First-principles data

* Sn4S7Se [Pm], N substituting for S (site 7 of 7), 1 in 14: PBE+D3(BJ) largest local magnetic moment (spin contribution) 0.492 μB
* TiVO4 [Pmn21], (100) surface, 7.3 Å film: r²SCAN largest local magnetic moment (spin contribution) 0.623 μB
* fluorite-type BaF2, neutral V_Ba center, 24-atom cell: PBE largest local magnetic moment (spin contribution) 0.166 μB
* YGaSc4N6 [P2/m], neutral Sc vacancy (site 2 of 2), 24-atom cell: PBEsol largest local magnetic moment (spin contribution) 0.067 μB
* α-quartz GeO2 [P3221], neutral Ge vacancy, 27-atom cell: LDA largest local magnetic moment (spin contribution) 0.841 μB
* CrAuO2 [R-3m]: PBE largest local magnetic moment (spin contribution) 2.837 μB
* CrAsS4, ultrathin sheet: r²SCAN (remark: not the ground state) largest local magnetic moment (spin contribution) 2.978 μB
* GaAlNd2O6 [R-3]: PBEsol largest local magnetic moment (spin contribution) 2.831 μB, mixing enthalpy with respect to R-3c NdAlO3 and R-3c NdGaO3 4.657 meV per atom
* NiClI [R3m], ultrathin sheet, 1 layer: LDA+U largest local magnetic moment (spin contribution) 1.466 μB
* HfVSe4 [C2/m]: HSE06 largest local magnetic moment (spin contribution) 1.664 μB
* FeSiO3 [C2/c], (001) surface, 7.5 Å film: r2SCAN+rVV10 largest local magnetic moment (spin contribution) 3.485 μB
* ZrCs2Br3I3 [R3m], neutral V_Cs center (site 2 of 2), 36-atom cell: r²SCAN largest local magnetic moment (spin contribution) 0.055 μB
* CrCuS2 [R3m]: LDA largest local magnetic moment (spin contribution) 3.099 μB [experiment: ordered moment 2.37 μB (for Cr, by neutron diffraction)]
* NiPO3 [C2/m], sheet, 1 layer: rev-vdW-DF2 (remark: not the ground state) largest local magnetic moment (spin contribution) 1.547 μB
* ordered Ge0.5Si2.5N4 [R-3m], neutral V_Si center (4-fold site), 28-atom cell: PBE (remark: doubtful) largest local magnetic moment (spin contribution) 0.206 μB
* Ta3MoO8 [Cm]: PBE (remark: doubtful) largest local magnetic moment (spin contribution) 1.029 μB
* MnLi2O2F(010) [Cc], 8.7 Å film: PBEsol largest local magnetic moment (spin contribution) 2.971 μB
* Al2YLaO6 [R32], Cd_Al center, 1 in 8: r²SCAN (remark: doubtful: the cell's symmetry or starting geometry may have kept it from a lower structure) largest local magnetic moment (spin contribution) 0.119 μB
* Bi2MnTe4, ultrathin sheet: LAK largest local magnetic moment (spin contribution) 4.387 μB
* InAl5N6 [Cm], neutral Al vacancy (site 4 of 5), 36-atom cell: r²SCAN (remark: doubtful) largest local magnetic moment (spin contribution) 0.490 μB
* CrSBr [Pmmn]: r2SCAN+rVV10 largest local magnetic moment (spin contribution) 2.779 μB [experiment: ordered moment 3.09 μB (orthorhombic FeOCl-type, for Cr, 1.8 K, neutron powder diffraction)]
* Al2GeSiO7 [Cm], F_O center (site 5 of 5), 3.57% F: r²SCAN (remark: doubtful: differences from other cells or methods may come from unequal k-meshes, smearings or other settings) largest local magnetic moment (spin contribution) 0.177 μB
* ordered Ga0.5Al0.5N [P3m1], neutral V_Ga center, 36-atom cell: r²SCAN largest local magnetic moment (spin contribution) 0.461 μB
* HgMnTe2(11-20) [R3m], 4.5 Å film: PBEsol (remark: not the ground state) largest local magnetic moment (spin contribution) 4.152 μB